ZnAlSbTe (Pmm2) by r2SCAN → shear modulus 28 GPa, Young's modulus 71 GPa
c-Zr3N4 (I-43d) by r2SCAN → shear modulus 110 GPa, Young's modulus 278 GPa [expt.: Zr3N4 (Pnma): Young's modulus = 171.5 GPa (film, mean of five paired hardness and modulus readings)]
fcc Ni by PBEsol → shear modulus 110 GPa, Young's modulus 284 GPa [expt.: shear modulus = 77 GPa (annealed), Young's modulus = 207 GPa (bulk)]
Y11Al20MoO48 (yttrium aluminum molybdenum oxide) (F222) by r2SCAN → shear modulus 112 GPa, Young's modulus 281 GPa
CdPbSbAs (Cc) by r2SCAN+rVV10 → shear modulus 18 GPa, Young's modulus 48 GPa
K-Ga compound K2Ga3 (I4/mmm) by r2SCAN+rVV10 → shear modulus 22 GPa, Young's modulus 52 GPa
YScSi2O7 (C2) by r2SCAN → shear modulus 68 GPa, Young's modulus 178 GPa
Fe31P (iron phosphide) (Fm-3m) by r2SCAN → shear modulus 64 GPa, Young's modulus 171 GPa
Zr-Sn compound Zr5Sn3 (P63/mcm) by r2SCAN → shear modulus 59 GPa, Young's modulus 151 GPa
Sr-Hg compound Sr5Hg3 (I4/mcm) by r2SCAN → shear modulus 7 GPa, Young's modulus 20 GPa
DyCo2Ge2 (dysprosium cobalt germanide) (I4/mmm) by r2SCAN → shear modulus 74 GPa, Young's modulus 186 GPa
Ba3BiO (Pm-3m) by r2SCAN+rVV10 → shear modulus 24 GPa, Young's modulus 62 GPa
Ga7Ti8RuF48 (gallium titanium ruthenium fluoride) (P-1) by r2SCAN+U → shear modulus 31 GPa, Young's modulus 68 GPa
PdTeI (P42/mmc) by r2SCAN+rVV10 → shear modulus 18 GPa, Young's modulus 45 GPa
UZrC2 (uranium zirconium carbide) (R-3m) by r2SCAN → shear modulus 118 GPa, Young's modulus 287 GPa
FeNbO4 (I41md) by r2SCAN → shear modulus 95 GPa, Young's modulus 247 GPa